Simulation summary

According to DFT (r2SCAN), BaBrI (space group P-62m, no. 189) has a calculated band gap of 3.9 eV. In the lab, BaBrI (Pnma) shows an optical gap of 5.35 eV (exciton peak in VUV luminescence excitation spectrum).